Computed values

monoclinic MoSTe (space group Cm), +4.5% uniaxial strain along [001], other dimensions held by GW (G0W0@PBEsol) → theoretical energy gap 0.77 eV
tetragonal Al$_{2}$Pt (space group I4/mcm) by DFT-r2SCAN → near-Fermi-level density of states (DOS, window half-width ≈ 0.4 eV) 0.366 states/eV per atom
trigonal HfSi$_{4}$C$_{5}$ (space group P3m1) by PET-OMat-S (machine-learned potential) → minimum optical phonon frequency ω$_{min}$ at the Γ point (imaginary modes negative) 26.59 cm^-1
3R-MoS$_{2}$, at 0.5 GPa by PBE0@PBE → theoretical minimum direct band gap 2.951 eV
bcc Bi by RPBE (remark: doubtful: it includes the strain energy of another functional's geometry) → energy per atom referenced to the Pmma structure 92.06 meV per atom
rock-salt HfN by MS2 → mean atomic volume 11.4 Å^3/atom [measured: volume 11.53 Å³/atom (diffraction)]
rock-salt PbSe by PW91 → Voigt–Reuss–Hill shear modulus 26.94 GPa, Hill-averaged Young's modulus 67.82 GPa, single-crystal elastic constant C11 118.2 GPa, single-crystal elastic constant C12 11.24 GPa, single-crystal elastic constant C44 16.37 GPa [measured: shear modulus 25.4 GPa, Young's modulus 64.8 GPa, C11 123.7 GPa (300 K), C12 19.3 GPa (rock salt, 298 K), C44 15.9 GPa (rock salt, 298 K)]
trigonal InGa$_{3}$S$_{4}$ (space group P3m1), -3% uniaxial strain along [1-100] by PBE+D3(BJ) → mean ε$_{trans}$ 0.756 %
2H-WSe$_{2}$, -0.8% biaxial strain in the (0001) plane by PBE+D3(BJ) → mean atomic volume 19.6 Å^3/atom [measured: unstrained WSe2 (P63/mmc): volume 20.15 Å³/atom (diffraction)]
CaCl2, sheet by DFT-r2SCAN → ionization potential 8.57 eV
cubic GaS (space group F$\bar{4}$3m) by PET-OMAD-S (machine-learned potential) (remark: doubtful: it includes the strain energy of another functional's geometry) → formation energy per atom -0.17 eV per atom [measured: GaS (P63/mmc): formation enthalpy -194.1 kJ/mol (298 K)]
cubic Zn$_{4}$Te$_{3}$Se (space group P$\bar{4}$3m) by r2SCAN+D3(BJ) → effective mass of electrons 0.23 mₑ
rhombohedral AgAuCd$_{2}$Bi$_{2}$ (space group R3m), +1% biaxial strain in the (0001) plane by DFT-PBE → mean atomic volume 26.7 Å^3/atom
tetragonal PVO$_{3}$ (space group P4mm), at 5 GPa by DFT-PBE → near-Fermi-level density of states (DOS, window half-width ≈ 0.2 eV) 0.369 states/eV per atom, spin polarization ratio near the Fermi energy 50.47 %, largest single-site spin moment (m$_{max}$) 1.117 μ_B
monoclinic PdNiGeSi (space group Pm), +1.8% shear strain between [100] and [010] by DFT (LDA) → mean NN distance 2.336 Å, shortest Ge–X distance (X in the first shell) 2.355 Å, longest Ge bond length in the first coordination shell 2.805 Å
hexagonal In$_{2}$NP (space group P$\bar{6}$m2) by rev-vdW-DF2 → mean atomic volume 24.8 Å^3/atom